Computed values

## hexagonal Zn6HfY (P-6m2, hexagonal)
r2SCAN-L results
atomic volume: 17 Å^3/atom

## monoclinic HgBa2O3 (C2/c, monoclinic)
MACE-MPA-0 (machine-learned potential) results
atomic volume: 21 Å^3/atom

## tetragonal V2Ti2HfN5 (I4/mmm, tetragonal)
r2SCAN meta-GGA results
atomic volume: 10 Å^3/atom

## tetragonal Be2CaN2 (I4/mcm, tetragonal)
PET-OMat-S+D3(BJ) (machine-learned potential) results
atomic volume: 10 Å^3/atom
lab value: volume = 10.64 Å³/atom (diffraction)

## PdIn2 (I4/mcm)
LAK results
atomic volume: 22 Å^3/atom

## rhombohedral ZnCo4Si3 (R3, rhombohedral)
DFT (PBEsol) results
atomic volume: 11 Å^3/atom

## tetragonal PdRh8 (I4/mmm, tetragonal)
DFT (PBEsol) results
atomic volume: 14 Å^3/atom

## cubic BiSnSr2O6 (Fm-3m, cubic)
DFT (PBEsol) results
atomic volume: 15 Å^3/atom

## ScTiN (Pnma)
PET-OMAD-S (machine-learned potential) results
atomic volume: 14 Å^3/atom

## Ba2SrCaO4 (P4/mmm)
rSCAN results
atomic volume: 19 Å^3/atom

## monoclinic Sc3AsS2 (C2/m, monoclinic)
DFT (PBEsol) results
atomic volume: 18 Å^3/atom

## SrCu3O4 (Cmmm)
DFT (PBEsol) results
remark: doubtful
atomic volume: 13 Å^3/atom

## orthorhombic MnY2KO5 (Immm, orthorhombic)
HSE06 hybrid DFT results
atomic volume: 13 Å^3/atom

## orthorhombic Ga4Pt2Pd2La3 (Immm, orthorhombic)
r2SCAN meta-GGA results
atomic volume: 21 Å^3/atom

## monoclinic Sn2MgSr5O (Cm, monoclinic)
SevenNet-l3i5 (machine-learned potential) results
atomic volume: 31 Å^3/atom

## monoclinic Sn3S4Se2 (C2/m, monoclinic)
SevenNet-l3i5+D3(BJ) (machine-learned potential) results
atomic volume: 24 Å^3/atom

## triclinic W6LuLa3O24 (P1, triclinic)
r2SCAN meta-GGA results
atomic volume: 15 Å^3/atom

## orthorhombic CdCa2PAs (Cmc21, orthorhombic)
PET-MAD-S 1.6 (machine-learned potential) results
atomic volume: 25 Å^3/atom

## monoclinic CuSnBaSe3 (P21/m, monoclinic)
MACE-MPA-0 (machine-learned potential) results
atomic volume: 28 Å^3/atom

## NbV2Mo (P4/mmm)
r2SCAN meta-GGA results
atomic volume: 15 Å^3/atom

## orthorhombic GaAl3Fe6Re6 (Fmm2, orthorhombic)
PET-OMat-S (machine-learned potential) results
atomic volume: 13 Å^3/atom

## monoclinic BaTeO4 (P21/c, monoclinic)
SevenNet-l3i5+D3(BJ) (machine-learned potential) results
atomic volume: 17 Å^3/atom
lab value: volume = 16.71 Å³/atom (295 K, diffraction)

## monoclinic BiSn6Ni (C2/m, monoclinic)
r2SCAN+rVV10 results
atomic volume: 28 Å^3/atom

## monoclinic SnCdO3 (P21/m, monoclinic)
MACE-MPA-0 (machine-learned potential) results
atomic volume: 16 Å^3/atom

## monoclinic Al2Ag3LiSr2Se8 (P2, monoclinic)
DFT (PBEsol) results
atomic volume: 24 Å^3/atom

## orthorhombic AuRbCsP (Ama2, orthorhombic)
r2SCAN meta-GGA results
atomic volume: 33 Å^3/atom

## monoclinic Sn4Rh5Ir3 (Pm, monoclinic)
DFT (PBEsol) results
atomic volume: 16 Å^3/atom

## orthorhombic Sn2CaS5 (Pmmn, orthorhombic)
r2SCAN+D3(BJ) results
atomic volume: 27 Å^3/atom

## tetragonal Al4InN5 (I-4, tetragonal)
HSE06 hybrid DFT results
atomic volume: 11 Å^3/atom

## Li2InGaS4 (I-4)
HSEsol results
atomic volume: 21 Å^3/atom

## LiMnPt2Sn2 (P-4m2)
r2SCAN+rVV10 results
atomic volume: 20 Å^3/atom

## cubic Ge3N4 (I-43d, cubic)
PET-MAD-S 1.6 (machine-learned potential) results
atomic volume: 11 Å^3/atom